Calculated properties

PBEsol predicts that rhombohedral PtHf3S7Te (#160) (remark: without LO-TO splitting) has a top optical phonon of 342 cm⁻¹.
r2SCAN predicts that LiNbO3-type zinc metastannate (#161) (+3% [1-100] uniaxial strain) (remark: without LO-TO splitting) has a top optical phonon of 690 cm⁻¹.
r2SCAN predicts that orthorhombic PbSnGe2 (#26) (under biaxial strain of -1.6% in the (001) plane) (remark: without LO-TO splitting) has a top optical phonon of 232 cm⁻¹.
BEEF-vdW predicts that tetragonal AuPt5 (#123) (under biaxial strain of +1.2% in the (001) plane) (remark: without LO-TO splitting) has a top optical phonon of 169 cm⁻¹.
PET-OMat-S (machine-learned potential) predicts that Ca2Zn2O2SeTe (P3m1) (remark: without LO-TO splitting) has a top optical phonon of 560 cm⁻¹.
EAM (force field) gives tetragonal CuNiZr4 (#97) (remark: without LO-TO splitting) a top optical phonon of 263 cm⁻¹.
r2SCAN gives rhombohedral Al2In5As5Sb2 (#160) (remark: without LO-TO splitting) a top optical phonon of 362 cm⁻¹.
HISS predicts that tetragonal NbTiPb2O6 (#123) (+2% biaxial strain parallel to (001), zero out-of-plane strain) (remark: without LO-TO splitting) has a top optical phonon of 597 cm⁻¹.
HSE06 gives TaRhNiCu (I-4m2) (remark: without LO-TO splitting) a top optical phonon of 236 cm⁻¹.
PBEsol predicts that cubic InNb6Mo (#200) (remark: without LO-TO splitting) has a top optical phonon of 266 cm⁻¹.
PBEsol gives tetragonal AgNi2Ge (#123) (remark: without LO-TO splitting) a top optical phonon of 262 cm⁻¹.
SevenNet-0 (machine-learned potential) gives BaTlS6I (P-6m2) (remark: without LO-TO splitting) a top optical phonon of 623 cm⁻¹.
WC gives α-quartz GeO2 (P3121) (remark: without LO-TO splitting) a top optical phonon of 847 cm⁻¹. In experiments on it, the highest zone-centre phonon is 960 cm⁻¹ (Raman).
rVV10 predicts that MgZn2Cl6 (C2/m) (remark: without LO-TO splitting) has a top optical phonon of 317 cm⁻¹.
PBEsol gives tetragonal AgLaMg4 (#123) (remark: without LO-TO splitting) a top optical phonon of 249 cm⁻¹.
r2SCAN gives trigonal Cu2PbSrAs2 (#164) (in the unit cell of SrBaCu2As2) (remark: without LO-TO splitting) a top optical phonon of 165 cm⁻¹.